Calculated properties

With GGA-PBE, we obtain for Ti$_{3}$CoPd$_{2}$Ge$_{3}$ (space group Amm2) (+2% uniaxial strain parallel to [001]) a maximum distance from Ti to its first-shell neighbors of 3.032 Å and an avg. transverse strain ε$_{T}$ of -0.701 %.
With PBE+D3, we obtain for NaCl-type LiI (remark: without LO-TO splitting) a maximum zone-center phonon frequency (no LO-TO splitting) of 135 cm^-1. When LiI (Fm-3m) is measured, the highest zone-centre phonon is 144 cm⁻¹ (film, far-infrared transmission).
With GGA-PBE, we obtain for V3Mn20C6 (space group Fm-3m) a lattice parameter along the a axis of 10.41 Å.
With GGA-PBEsol, we obtain for Pt$_{3}$Ta$_{2}$Se$_{8}$ (space group Pbam) ((001)-plane biaxial strain: -2%) a strain energy per atom of 4.053 meV atom⁻¹ and a half-trace of the in-plane stress tensor (compression negative) of -1.387 GPa.
Calculations on ScB$_{2}$N$_{3}$ (space group Cm) ((001)-plane biaxial strain: +0.5%) with GGA-PBE yield a mean atomic volume of 8.9 A^3/atom.
Calculations on an isolated sheet of Ta$_{2}$SiS$_{2}$ with PBE+rVV10L yield a density of states within about 0.2 eV of the Fermi energy of 0.347 states/eV per atom.
With GGA-PBEsol, we obtain for Ga$_{4}$As$_{3}$P (space group P$\bar{4}$3m) a lattice parameter along the a axis of 5.605 Å, a density of 5.041 g/cm3 and a mean nearest-neighbor separation of 2.405 Å.
With PBE+U, we obtain for NaSnNiF$_{6}$ (space group P321) a mean atomic volume of 13.6 A^3/atom.
With r2SCAN meta-GGA, we obtain for Ga$_{2}$NBr (space group P3m1) (remark: doubtful: it includes the strain energy of another functional's geometry) a formation energy per atom of -0.23 eV atom⁻¹.
With PET-OMat-S (machine-learned potential), we obtain for WN2 (space group P63/mmc) a mean atomic volume of 9.7 A^3/atom. In the lab, WN2 (R-3m) shows a volume of 13.18 Å³/atom (diffraction).
Calculations on ZnS (space group P3m1) (-3.6% uniaxial strain along [0001]) with GGA-PBEsol yield a mean atomic volume of 18.9 A^3/atom. When unstrained ZnS (10-layer polytype, P63mc) is measured, the volume is 19.76 Å³/atom (diffraction).
Calculations on Bi$_{4}$Sb$_{2}$Te$_{9}$ (space group C2/m) ((001)-plane biaxial strain: +1.5%) with PET-OMat-S+D3(BJ) (machine-learned potential) yield a strain energy per atom of 2.334 meV atom⁻¹ and a half-trace of the in-plane stress tensor (compression negative) of 0.746 GPa.